* CrTiSiN (R3m): PET-OMat-S (machine-learned potential) volume 11.7 Å³ per atom
* Fe2Co2Pd (I4/mmm): PBEsol+DMFT largest lasting moment of a d shell in the paramagnet 2.047 μB, largest instantaneous moment of a d shell 2.479 μB
* intermetallic La₅Ag₄Cu (P4/mmm): PET-MAD-S 1.6 (machine-learned potential) volume 26.5 Å³ per atom
* KBiSTe (R3m): SG4 (remark: doubtful: it includes the strain energy of another functional's geometry) formation energy -0.65 eV per atom
* lead cadmium tin telluride (Pb₃CdSnTe₅) (Cm), (010)-oriented surface, 4.5 Å film: HISS (remark: doubtful: it includes the strain energy of another functional's geometry) surface energy 0.14 J/m²
* Cd₄ZnSeTe₄(11-20) surface (R3m), 8.9 Å film: r²SCAN mean distance to the nearest neighbour 2.686 Å, distance between the film's outermost nuclei 7.558 Å, shortest distance between two atoms 2.589 Å
* platinum indium fluoride (PtInF₆) (C2/m), Sn incorporated on the In sublattice, 1 in 4: rVV10 lattice constant a 5.456 Å, lattice constant b 8.243 Å, lattice constant c 5.348 Å, mean distance from the doped site to its 6 nearest neighbours 2.263 Å, change in volume per atom 0.579 %
* delafossite copper gallium oxide, Pd incorporated on the Cu sublattice, 25% Pd: HSE (remark: doubtful) calculated widest gap near the Fermi level 0.812 eV; vs lab value: undoped CuGaO2 (R-3m): band gap = 2.55 eV (powder, optical absorption)
* Hf2Te3 (R-3), neutral Hf vacancy (8-fold site), 30-atom cell: GGA-PBEsol density of states within about 0.4 eV of the Fermi level 0.426 states/eV per atom
* tantalum niobium boride (TaNbB₂) (P4/mmm): HSE density of states within about 0.4 eV of the Fermi level 0.154 states/eV per atom, energy of mixing from TaB and NbB in the Fm-3m structure -1.264 meV/atom
* Hf₄ZrSe₈Te₂ (Cm): LDA calculated band gap 0.00 eV
* intermetallic YbIr(110) surface (Pm-3m), 11.6 Å film: N12 (remark: doubtful) density of states within about 0.2 eV of the Fermi level 0.572 states/eV per atom
* BaNCOI(001) surface (Pnma), 17.7 Å film: HSE12s calculated smallest direct gap 4.984 eV
* intermetallic Pt₅In, (010) thin film, about 8 Å thick ({110} on the underlying cubic axes), with Pd for the outermost Pt: HSE calculated band gap 0.00 eV
* Nb3SiN (Cmcm): HISS calculated band gap 0.00 eV
* intermetallic Ru₂Al₃ (I4/mmm): r2SCAN+rVV10 density of states within about 0.4 eV of the Fermi level 0.288 states/eV per atom
* intermetallic VIr₂(001) surface (I4₁/amd), 5.8 Å film: r²SCAN work function 5.10 eV
* intermetallic Sr₂Pt₂InSn₃ (P1): r²SCAN density of states within about 0.4 eV of the Fermi level 0.337 states/eV per atom
* intermetallic Sc₂In₃ (P4/m): r2SCAN+SOC density of states within about 0.4 eV of the Fermi level 0.645 states/eV per atom
* NbW₃S₇Te (P3m1), neutral S monovacancy (site 1 of 7), 36-atom cell, from the pure elements: HSE06+D3(BJ) (remark: doubtful: it includes the strain energy of another functional's geometry) formation energy 4.37 eV
* orthorhombic calcium zirconate, P incorporated on the O sublattice (4-fold site), 1 in 24: GGA-PBEsol calculated widest gap near the Fermi level 1.876 eV, calculated gap between filled and empty levels 0.580 eV
* CoC4N6 (P42/mnm): r2SCAN+rVV10 density 1.993 g/cm³, mean distance to the nearest neighbour 1.272 Å, lattice constant a 6.537 Å, lattice constant c 7.448 Å, mean distance from Co to its 4 nearest neighbours 2.052 Å
* tin silicide (SnSi₃) (P3m1), neutral Si monovacancy (site 6 of 6), 32-atom cell: r²SCAN mean outward shift of the defect site's first shell of neighbours -0.252 Å, largest shift of a host atom 0.376 Å
* intermetallic Ru₂CuAl₃(100) surface (P4/nmm), 8.5 Å film: HSE12s (remark: doubtful: it includes the strain energy of another functional's geometry) surface energy 2.03 J/m²